[r²SCAN+SOC] Ti3NbC2N2 (Pm), neutral niobium antisite on the titanium site (NbTi) (site 2 of 4), relative to the pure elements, supercell of 32 atoms: defect formation energy = 1.3 eV
[r²SCAN+D3(BJ)-ATM+SOC] MoAl4 (Cm), Ga substituting for Al (site 6 of 7), 1 in 24: density of states within about 0.4 eV of the Fermi level = 0.335 states/eV per atom
[r²SCAN+SOC] Zr2TaMoC4 (P1), neutral molybdenum antisite on the zirconium site (MoZr) (site 1 of 2), 32-atom supercell: density of states within about 0.4 eV of the Fermi level = 0.315 states/eV per atom
[LDA] gamma-trisilicon tetranitride (Fd-3m): calculated widest gap near the Fermi level = 3.332 eV, calculated gap between filled and empty levels = 3.332 eV [expt.: band gap = 5.05 eV (γ, spinel)]
[r²SCAN+D3(BJ)-ATM] LuCuO3 (Pnma), (100) surface, 6.1 Å film: surface energy = 1.4 J/m²
[HSE06] VF3 (vanadium trifluoride) (Pnma) (remark: doubtful: it includes the strain energy of another functional's geometry): energy of formation = -3.4 eV per atom [expt.: VF3 (R-3c): formation enthalpy = -1263 kJ/mol (quoted experimental enthalpy)]
[MGGAC] SrCa3Mg4 (P4/mmm), zirconium substitutional on calcium (ZrCa) (site 1 of 3), 8.33% Zr substitution: density of states within about 0.4 eV of the Fermi level = 0.730 states/eV per atom
[HSE06] HfSn4S2Se8 (P3m1): calculated widest gap near the Fermi level = 1.139 eV, calculated gap between filled and empty levels = 1.139 eV
[rVV10] NiN2S2 (C2/m), neutral nitrogen vacancy (VN), relative to the pure elements, supercell of 35 atoms: defect formation energy = 2.6 eV
[r2SCAN] Pt3GeBi5(10-10) surface (P31m), 17.1 Å thick: work function = 4.2 eV
[HSE06] Fr2Pd3Te4 (Fmmm), (110) surface, 11.9 Å film: electron affinity = 3.1 eV
[HSE06] Mg2Zn3STe4(11-20) surface (R3m), 8.6 Å thick: calculated band gap = 2.9 eV